Simulation summary

At the PW91 level, wurtzite MgO [P6_3mc, No. 186] (at 4.5 GPa) shows a calculated direct gap E_g,dir of 3.507 eV. When MgO (Fm-3m) at ambient pressure is measured, the band gap is 8.0 eV (probably optical gap).

At the r²SCAN level, PtPdSi [F-43m, No. 216] (uniaxial [001] strain of +3%, laterally clamped) shows a calculated bandgap of 0.0 eV.

At the r²SCAN+rVV10 level, HfZrS3Se [P3m1, No. 156] shows an average electron effective mass of 0.58 m0.

According to GGA-PBEsol, TiPt3Si3Ge [Pm] (+1% uniaxial strain along [010]) has a V/N of 15 A^3/atom.

According to HSE, an atomically thin sheet of CdBr2 (in the CdCl2 lattice) has a calculated bandgap of 4.6 eV.

According to SevenNet-0 (machine-learned potential), SnPbSe2 [Pmn21] (remark: doubtful: it includes the strain energy of another functional's geometry) has an E_f of -0.5 eV per atom.

At the AM05 level, Ni [Fm-3m] shows a D(E) averaged from about 0.2 eV below to about 0.2 eV above E_F of 1.666 states/eV per atom, a Fermi-surface average of v_F of 2.860 10⁵ m/s, a near-E_F spin polarization of -80.15 %, a maximum atom-resolved spin moment of 0.655 μB, an orientationally averaged unscreened plasma frequency of 7.319 eV and a bulk resistivity × MFP, directional mean of 3.841 10⁻¹⁶ Ω m². In the lab, it shows an ordered moment of 0.6 μB (fcc, for Ni, 0 K, neutron diffraction) and a plasma energy of 4.9 eV. In the lab, Ni (Fm-3m) shows a product of resistivity and mean free path of 18.3 10⁻¹⁶ Ω m² (film, 295 K, by Fuchs' model, Fuchs-Sondheimer fit of resistivity against thickness).

According to DFT-LDA, NiO [P4/nmm, No. 129] has a D(E) averaged from about 0.4 eV below to about 0.4 eV above E_F of 0.846 states/eV per atom and a maximum atom-resolved spin moment of 0.000 μB. In the lab, NiO (rocksalt (cubic), antiferromagnetic, Fm-3m) shows an ordered moment of 1.77 μB (for Ni).

According to GGA-PBE, BeCdSi2P4 [I-4, No. 82] (at 16 GPa) has a (V − V_0)/V_0 of -13.30 %.

According to HSE06@PBE, BeCd4Se2Te3 [Cm, No. 8] has a calculated direct gap E_g,dir of 1.327 eV.

According to GGA-PBEsol, gamma-ZrH [P4_2/mmc, No. 131] has a softest optical mode frequency at q = 0 (negative if unstable) of 143.8 cm⁻¹.

At the GGA-PBEsol level, PdCuAl2 [P-3m1, No. 164] shows a lattice parameter a of 3.736 Å, a c lattice constant of 5.202 Å, a D_calc of 5.915 g/cc and a mean nearest-neighbor separation of 2.507 Å.

At the GGA-PBE level, wurtzite BP [P6_3mc, No. 186] shows a lattice parameter a of 3.198 Å, a c lattice constant of 5.303 Å, a D_calc of 2.954 g/cc, a mean nearest-neighbor separation of 1.963 Å, a minimum first-shell distance around B of 1.963 Å and a longest B bond length in the first coordination shell of 1.985 Å. In the lab, BP (cubic, F-43m) shows a density of 2.9 g/cm³ (298 K).

At the PET-OMAD-S+D3(BJ) (machine-learned potential) level, RbAlSiO4 [P6_3, No. 173] (under uniaxial strain of -1.5% in the [11-20] direction) shows a strain energy of 0.901 meV per atom and a tension-positive uniaxial stress of -1.317 GPa.

At the GGA-PBEsol level, TaC [P6_3/mmc, No. 194] (in the TaN lattice) shows a D(E) averaged from about 0.2 eV below to about 0.2 eV above E_F of 0.605 states/eV per atom and a Fermi-surface average of v_F of 4.577 10⁵ m/s.

According to HSE06@PBE, HfGe2SiO8 [C2, No. 5] has a calculated bandgap of 6.1 eV.